Within DFT-PBEsol, W3N (P6_322) (at p = 12 GPa) is found to have an average volume per atom of 12.7 Å³ per atom. Within N12, In3AlGa2P3Sb3 (P31c) is found to have an average volume per atom of 26.7 Å³ per atom. Mo6SnPb (Pm-3) was studied in DFT-PBEsol, where its average volume per atom equals 16.5 Å³ per atom. rock-salt LaN (Fm-3m) (at 6 GPa) was studied in DFT-r2SCAN, where its average volume per atom equals 17.9 Å³ per atom. As measured, LaN (Fm-3m) at ambient pressure has a volume of 18.50 Å³/atom (diffraction). perfluoropentacene (C2/m) (at p = 8 GPa) was studied in DFT (LDA), where its average volume per atom equals 9.3 Å³ per atom. In the lab, C22F14 (C2/m) at ambient pressure shows a volume of 12.50 Å³/atom (diffraction). Within DFT-PBEsol, BaNbO3 (Pm-3m) (at p = 12 GPa) is found to have an average volume per atom of 12.8 Å³ per atom. In the lab, BaNbO3 (Pm-3m) at ambient pressure shows a volume of 13.18 Å³/atom (diffraction). Within DFT (LDA), mercuric bromide (Cmc2_1) (at p = 1.5 GPa) (remark: doubtful) is found to have an average volume per atom of 26.3 Å³ per atom. In experiments on HgBr2 (Cmc21) at ambient pressure, the volume is 32.73 Å³/atom (diffraction). LuZrSbO6 (P312) was studied in SevenNet-l3i5 (machine-learned potential), where its average volume per atom equals 13.2 Å³ per atom.